AuCaSrSb (F4̄3m, no. 216); PBEsol; calculated band gap 0.39 eV
AgAl4 (C2/m); optPBE-vdW; volume 17.0 A^3/atom
SnGa₂MgN₄ (Pmm2, no. 25); LDA; softest optical mode frequency at q = 0 (negative if unstable) 131.1 1/cm
ZnRhIr₂ (I4̄m2, no. 119); PBEsol; density of electronic states g(E) within roughly 0.2 eV on either side of the Fermi level 0.624 states/eV per atom; Fermi velocity averaged over the Fermi surface 4.140 10⁵ m/s; Voigt–Reuss–Hill shear modulus 128.5 GPa; E_Hill 335.7 GPa; C11 402.1 GPa; C12 229.2 GPa
rock salt scandium monoselenide (Fm3̄m, no. 225); r2SCAN; volume 20.3 A^3/atom [expt.: volume 20.09 Å³/atom (diffraction)]
RbSrCO3F (P-6m2), +2% biaxial strain in the (10-10) plane; MS0; strain energy per atom 3.145 meV per atom; direction-averaged in-plane stress σ_ip (positive for tension) 1.704 GPa
Mg₄Sr₃Ba (Im3̄m, no. 229); HSE06; formation energy -0.05 eV atom⁻¹
Cu₂Pt₃ (R3̄m, no. 166), at 16 GPa; PET-OMat-S (machine-learned potential); volume 13.3 A^3/atom